Computed values

## K2ZnP2O6 (P-421m)
DFT (r2SCAN) results
volume: 14.9 Å³ per atom

## RuOs3B4 (P-6m2)
DFT (r2SCAN) results
volume: 10.2 Å³ per atom

## kyawthuite (BiSbO4) (C2/c)
DFT (r2SCAN) results
volume: 13.1 Å³ per atom
expt.: volume = 12.86 Å³/atom (293 K, diffraction)

## LaCBr (C2/m, No. 12)
r2SCAN+rVV10 results
volume: 25.2 Å³ per atom

## CeOs2B2 (I4/mmm, No. 139)
DFT (r2SCAN) results
volume: 15.3 Å³ per atom

## Hg3S2F2 (I213, No. 199)
r2SCAN+rVV10 results
volume: 18.9 Å³ per atom
expt.: volume = 19.26 Å³/atom (diffraction)

## Be3Ga7AlI16 (P1)
r2SCAN+rVV10 results
volume: 35.7 Å³ per atom

## Hf2Tl (P4/nmm)
r2SCAN+rVV10 results
volume: 23.1 Å³ per atom

## V6Au2Al2C3 (P-3m1, No. 164)
DFT (r2SCAN) results
volume: 12.5 Å³ per atom

## CsLa6Bi3 (I4/mmm, No. 139)
DFT (PBE) results
volume: 40.9 Å³ per atom

## MgPtCu (Pnma, No. 62)
DFT (r2SCAN) results
volume: 14.4 Å³ per atom

## K2Ni3S2 (R-3m, No. 166)
DFT (PBE) results
volume: 24.1 Å³ per atom

## Th2GeS (P4/nmm, No. 129)
DFT (PBE) results
volume: 25.9 Å³ per atom

## CaZn2As2 (P-3m1, No. 164)
DFT (r2SCAN) results
volume: 20.8 Å³ per atom
expt.: volume = 21.03 Å³/atom (diffraction)

## PbZrSi2O8 (P2/c, No. 13)
r2SCAN+rVV10 results
volume: 12.8 Å³ per atom

## Pt4BiP6 (C2/c, No. 15)
DFT (r2SCAN) results
volume: 17.2 Å³ per atom